DFT results

| formula | space group | case | experiment | method | remark | result |
|---|---|---|---|---|---|---|
| (100)-oriented Zr₂NiCu surface | P2₁/m | 9.9 Å thick layer | - | PBEsol | - | near-Fermi-level density of states (DOS, window half-width ≈ 0.2 eV) 1.034 states/eV per atom |
| (010)-oriented MnSbSe₂Br surface | Pnma | 7.9 Å thick layer | - | HISS | not the ground state | ionization energy 6.5 eV |
| (110)-oriented TiNbMnRu surface | P4mm | 6.4 Å thick layer | - | PBEsol+SOC | doubtful: it includes the strain energy of another functional's geometry | specific surface energy 3.0 J/m² |
| (100)-oriented BeCd₂SeTe₂ surface | I4̄m2 | 6.4 Å thick layer | - | r²SCAN | - | conduction band minimum below the vacuum level 3.7 eV |
| Pd₅AuAl₆ | P2/m | neutral Al vacancy (VAl) (next to 6 Al, 2 Au and 6 Pd), 24-site supercell, all Δμ = 0 relative to the elemental phases | - | MS-PBEl | doubtful: it includes the strain energy of another functional's geometry | E_form 1.6 eV |
| Ca2BiSb2 | C2/m | - | - | PBEsol | - | atomic volume 30 Å³ per atom |
| RbK₂H₂F | I4/mmm | neutral F vacancy (VF), simulation box of 30 atoms | - | HSE06 | - | computed widest band gap in the vicinity of the Fermi level 2.840 eV; computed ε(lowest unoccupied) − ε(highest occupied) 1.191 eV; total spin magnetic moment of the cell 1 μ_B; largest atomic spin magnetic moment 0.019 μ_B |
| double perovskite Sr₂InSbO₆ | - | S incorporated on the O sublattice (SO) (site 3 of 3), 1 out of 24 | Sr2InSbO6 (P21/c): optical gap = 4.0 eV (roughly, leaving aside a weak absorption at lower energies, at room temperature, by diffuse reflectance, on a powder) | r²SCAN | - | computed widest band gap in the vicinity of the Fermi level 2.240 eV; computed ε(lowest unoccupied) − ε(highest occupied) 2.240 eV |
| Si₂CGe | Pmm2 | B incorporated on the Si sublattice (BSi) (site 6 of 6), 1 out of 24 | - | GFN1-xTB (tight binding) | - | near-Fermi-level density of states (DOS, window half-width ≈ 0.4 eV) 0.123 states/eV per atom |
| ZrSe3 | P21/m | Bi substituting for Se (site 3 of 3), 4.17% Bi | - | rVV10 | - | near-Fermi-level density of states (DOS, window half-width ≈ 0.4 eV) 0.258 states/eV per atom |
| BaAl₂S₂Se₂ | Cccm | - | - | WC | - | atomic volume 27 Å³ per atom |
| LaLuO₃ | R3̄ | - | - | MACE-MPA-0 (machine-learned potential) | - | atomic volume 16 Å³ per atom |